Computed values

compound  space group  system  method  V/N [A^3/atom]  measured
Pt3Cu  Cmmm  -  AM05  14.1  -
Ti2Zr3TaN6  #164  -  PET-OMat-S (machine-learned potential)  11.1  -
ScY5C4  #12  -  DFT-PBEsol  19.5  -
Zr2HfN  #71  -  PET-MAD-S 1.6 (machine-learned potential)  18.2  -
GaYN2  #115  under uniaxial strain of -0.5% in the [100] direction  DFT-r2SCAN  14.6  -
Pt4W  #87  -  DFT-PBEsol  15.0  -
HgPb4STe4  #166  -  DFT-r2SCAN  31.8  -
Cu2PtPd5  #139  -  r2SCAN+SOC  14.2  -
TiZnAg2Te4  #82  -  DFT-r2SCAN  30.8  -
Ba4N2FBr  #166  -  r2SCAN-L  25.8  -
Mg2GeO4 (magnesium orthogermanate)  #74  -  r2SCAN+D3(BJ)  10.1  Mg2GeO4 (Fd-3m): volume = 10.01 Å³/atom (diffraction)
InIr2Zr  #123  -  DFT-r2SCAN  17.1  -